Li4BiCr3O8 (R-3m, no. 166) | r2SCAN | maximum atom-resolved spin moment: 2.900 Bohr magnetons
Na2VOF5 (P31, no. 144) | PBE+U | maximum atom-resolved spin moment: 0.000 Bohr magnetons
WVSeTe3 (P3m1) | optB88-vdW | maximum atom-resolved spin moment: 0.987 Bohr magnetons
BaCr3Mn4O12 (R-3, no. 148) | r2SCAN | maximum atom-resolved spin moment: 3.760 Bohr magnetons
Ni2HfTiO6 (R3, no. 146) | LDA+U | maximum atom-resolved spin moment: 1.769 Bohr magnetons
Cs2Mn3GeF12 (R-3m) | r2SCAN | maximum atom-resolved spin moment: 4.610 Bohr magnetons
Ru2Co3Ni3 (P-4m2, no. 115) | PBEsol (remark: doubtful) | maximum atom-resolved spin moment: 1.168 Bohr magnetons
Mn2Ti4O9F2 (C2/m, no. 12) | PBE+U | maximum atom-resolved spin moment: 4.640 Bohr magnetons
Ba2PbMoO6 (P4/mmm, no. 123) | PBE (remark: doubtful) | maximum atom-resolved spin moment: 0.250 Bohr magnetons
Fe2GaO4 (Imma, no. 74), under biaxial strain of +0.5% in the (100) plane | PBEsol | maximum atom-resolved spin moment: 3.582 Bohr magnetons | strain energy per atom: 0.410 meV/atom | direction-averaged in-plane stress σip (positive for tension): 1.561 GPa
Mn5Ni10In4Sb (R-3m, no. 166) | PBE | maximum atom-resolved spin moment: 3.580 Bohr magnetons
MnFeI4, isolated sheet | PBEsol+U (remark: not the ground state) | maximum atom-resolved spin moment: 4.554 Bohr magnetons
K2NiF4 (I4/mmm, no. 139), +1.5% [100]/[001] shear strain | mBJ | maximum atom-resolved spin moment: 1.855 Bohr magnetons [measured: unstrained K2NiF4 (K2NiF4 type, I4/mmm): ordered moment 2 μB (for Ni)]
Sr3Mn2O8 (R-3m), on the lattice of Ba3Mn2O8 | PBEsol | maximum atom-resolved spin moment: 1.600 Bohr magnetons
Cr3PO7 (R3m, no. 160) | HSE06 | maximum atom-resolved spin moment: 2.362 Bohr magnetons
Ag2CoAl (Fm-3m) | PBEsol | maximum atom-resolved spin moment: 1.397 Bohr magnetons
fcc Co | PBEsol | maximum atom-resolved spin moment: 1.669 Bohr magnetons [measured: Co (cubic close-packed (fcc), nanocrystalline, Fm-3m): ordered moment 1.8 μB (film, 21.6 nm, for Co, 300 K, SQUID magnetometry)]
VSnS4 (P3m1) | PBE+D3(BJ) | maximum atom-resolved spin moment: 1.066 Bohr magnetons
CsRb3Co2O4 (P-1, no. 2) | r2SCAN | maximum atom-resolved spin moment: 2.420 Bohr magnetons
Ti3VO6 (R3, no. 146) | PBE | maximum atom-resolved spin moment: 1.807 Bohr magnetons
MgAg2CoF7 (Ima2, no. 46) | r2SCAN | maximum atom-resolved spin moment: 3.170 Bohr magnetons
Li4Fe3NiO8 (R-3m, no. 166) | r2SCAN | maximum atom-resolved spin moment: 4.064 Bohr magnetons
Cs2MnNiI6 (P-3m1, no. 164) | PBEsol | maximum atom-resolved spin moment: 4.525 Bohr magnetons
Rb3K2Mn3O6 (I-42d, no. 122) | PBE+U | maximum atom-resolved spin moment: 4.430 Bohr magnetons
ZnMnO2 (C2/m) | LDA+U | maximum atom-resolved spin moment: 4.463 Bohr magnetons
Ag2MnC2O6 (P21/c) | r2SCAN | maximum atom-resolved spin moment: 4.570 Bohr magnetons
Zn2Ta2CrO8 (C2/c, no. 15) | r2SCAN | maximum atom-resolved spin moment: 3.670 Bohr magnetons
Be2V2GeO7 (P-421m, no. 113) | r2SCAN | maximum atom-resolved spin moment: 1.820 Bohr magnetons
LiPtCoF6 (Cc, no. 9) | r2SCAN | maximum atom-resolved spin moment: 2.800 Bohr magnetons
MnI3O9 (P21, no. 4) | PBE+U | maximum atom-resolved spin moment: 3.880 Bohr magnetons
Ba2HfMnO6 (P4/mmm, no. 123) | PBE (remark: not the ground state) | maximum atom-resolved spin moment: 2.803 Bohr magnetons
Mn2SSe (C222, no. 21) | HSE06 | maximum atom-resolved spin moment: 4.396 Bohr magnetons